DFT results

V2PtS2Se4 (P3m1, trigonal) / rVV10 / density: 6.053 g/cm³ / mean distance to the nearest neighbour: 2.488 Å / lattice constant a: 3.547 Å / lattice constant c: 17.05 Å / mean distance from the V site to its 6 nearest neighbours: 2.519 Å
Cd4BeSeTe4 (I-4m2, tetragonal) / HSE / density: 5.579 g/cm³ / mean distance to the nearest neighbour: 2.689 Å / lattice constant a: 4.412 Å / lattice constant c: 32.05 Å / mean distance from the Be site to its 4 nearest neighbours: 2.541 Å
Mg2Ge (Pnma, orthorhombic) / r²SCAN / density: 3.385 g/cm³ / mean distance to the nearest neighbour: 2.697 Å / lattice constant a: 7.041 Å / lattice constant b: 4.206 Å / lattice constant c: 8.034 Å / shortest distance from Mg to another atom: 2.645 Å [measured: Mg2Ge (antifluorite, Fm-3m): density 3.08 g/cm³]
La6Al3Ga2Ge (C2) / r²SCAN / density: 5.455 g/cm³ / mean distance to the nearest neighbour: 2.934 Å / lattice constant a: 9.645 Å / lattice constant b: 11.69 Å / lattice constant c: 6.267 Å / β of the conventional cell: 103.9 °
ScAgTe2 (P-3m1, trigonal) / r²SCAN / density: 6.387 g/cm³ / mean distance to the nearest neighbour: 2.968 Å / lattice constant a: 4.214 Å / lattice constant c: 6.900 Å / mean distance from the Te site to its 5 nearest neighbours: 2.977 Å
MoMn2Si (Fm-3m) / r²SCAN / density: 8.191 g/cm³ / mean distance to the nearest neighbour: 2.488 Å / lattice constant a: 5.746 Å / mean distance from the Mo site to its 8 nearest neighbours: 2.488 Å
Cu2CdGeTe2Se2 (Fmm2) / r²SCAN / density: 5.832 g/cm³ / mean distance to the nearest neighbour: 2.499 Å / lattice constant a: 8.446 Å / lattice constant b: 8.491 Å / lattice constant c: 11.52 Å / mean distance from Te to its 4 nearest neighbours: 2.632 Å
TiGa (Amm2, orthorhombic) / r²SCAN / density: 6.266 g/cm³ / mean distance to the nearest neighbour: 2.727 Å / lattice constant a: 2.806 Å / lattice constant b: 13.90 Å / lattice constant c: 4.793 Å / shortest distance from Ga to another atom: 2.700 Å
Y3LuSb2Te2 (Cm, monoclinic) / r²SCAN / density: 6.680 g/cm³ / mean distance to the nearest neighbour: 3.034 Å / lattice constant a: 14.47 Å / lattice constant b: 4.354 Å / lattice constant c: 7.536 Å / β of the conventional cell: 99.96 °
Fe3Al2Si (P4/mmm, tetragonal) / r²SCAN / density: 6.013 g/cm³ / mean distance to the nearest neighbour: 2.427 Å / lattice constant a: 2.764 Å / lattice constant c: 9.023 Å / mean distance from the Fe site to its first shell of neighbours: 2.584 Å
Ca2HfZrSbP3 (Pm, monoclinic) / r²SCAN / density: 5.142 g/cm³ / mean distance to the nearest neighbour: 2.733 Å / lattice constant a: 6.832 Å / lattice constant b: 3.917 Å / lattice constant c: 7.181 Å / β of the conventional cell: 108.4 °
Ge2BiSbSe5 (R3m) / r2SCAN+rVV10 / density: 6.166 g/cm³ / mean distance to the nearest neighbour: 2.744 Å / lattice constant a: 3.985 Å / lattice constant c: 51.17 Å / mean distance from the Se site to its first shell of neighbours: 2.868 Å
zircon-type LaVO4 / GGA-PBEsol / density: 4.705 g/cm³ / mean distance to the nearest neighbour: 1.837 Å / lattice constant a: 7.429 Å / lattice constant c: 6.493 Å / mean distance from La to its 8 nearest neighbours: 2.489 Å [measured: a = 7.457, c = 6.548 Å (powder)]
RbKCaSnO4 (P2/m, monoclinic) / r²SCAN / density: 4.700 g/cm³ / mean distance to the nearest neighbour: 2.304 Å / lattice constant a: 5.872 Å / lattice constant b: 3.345 Å / lattice constant c: 6.516 Å / β of the conventional cell: 106.5 °
Al2S3 (C2/m) / r²SCAN / density: 2.654 g/cm³ / mean distance to the nearest neighbour: 2.274 Å / lattice constant a: 15.34 Å / lattice constant b: 3.603 Å / lattice constant c: 6.976 Å / β of the conventional cell: 103.0 ° [measured: Al2S3 (wurtzite): density 2550 kg/m³, or 2.55 g/cm³]
MgCdZn2Te4 (Cm, monoclinic) / r²SCAN / density: 5.136 g/cm³ / mean distance to the nearest neighbour: 2.691 Å / lattice constant a: 14.77 Å / lattice constant b: 4.448 Å / lattice constant c: 7.769 Å / β of the conventional cell: 99.76 °
Cd5S2Se2Te (R3m, rhombohedral) / r²SCAN / density: 5.294 g/cm³ / mean distance to the nearest neighbour: 2.609 Å / lattice constant a: 4.323 Å / lattice constant c: 53.01 Å / mean distance from the Cd site to its 4 nearest neighbours: 2.652 Å
Ga2Sc2AlN5 (R3m, rhombohedral) / r²SCAN / density: 5.442 g/cm³ / mean distance to the nearest neighbour: 2.136 Å / lattice constant a: 3.048 Å / lattice constant c: 37.13 Å / mean distance from the Ga site to its 6 nearest neighbours: 2.136 Å
BaSr2As2 (P-3m1, trigonal) / HSE (remark: doubtful: two programs disagree under PBEsol) / density: 4.209 g/cm³ / mean distance to the nearest neighbour: 3.173 Å / lattice constant a: 5.117 Å / lattice constant c: 8.046 Å
Cd6Te4SSe (Cm) / HSE / density: 5.535 g/cm³ / mean distance to the nearest neighbour: 2.680 Å / lattice constant a: 7.797 Å / lattice constant b: 13.53 Å / lattice constant c: 7.369 Å / β of the conventional cell: 90.00 °
MgIn2SnS4 (I-42m, tetragonal) / HSE / density: 4.102 g/cm³ / mean distance to the nearest neighbour: 2.624 Å / lattice constant a: 7.911 Å / lattice constant c: 6.481 Å / mean distance from In to its 10 nearest neighbours: 3.348 Å
GaAl3P2As2 (Cmm2) / r²SCAN / density: 3.478 g/cm³ / mean distance to the nearest neighbour: 2.399 Å / lattice constant a: 7.880 Å / lattice constant b: 7.880 Å / lattice constant c: 5.575 Å / mean distance from P to its 4 nearest neighbours: 2.387 Å
B1 CdSe, +1% biaxial strain in the (001) plane / r²SCAN / density: 6.831 g/cm³ / mean distance to the nearest neighbour: 2.822 Å / shortest distance from Se to its first shell of neighbours: 2.822 Å / longest distance from Se to its first shell of neighbours: 2.871 Å / strain normal to the (001) plane: -0.741 % [measured: unstrained CdSe (P63mc): density 5.74 g/cm³ (300 K)]
YTiMoIr2 (I-4m2, tetragonal) / r²SCAN / density: 10.66 g/cm³ / mean distance to the nearest neighbour: 2.673 Å / lattice constant a: 4.305 Å / lattice constant c: 10.38 Å / mean distance from the Mo site to its 4 nearest neighbours: 2.514 Å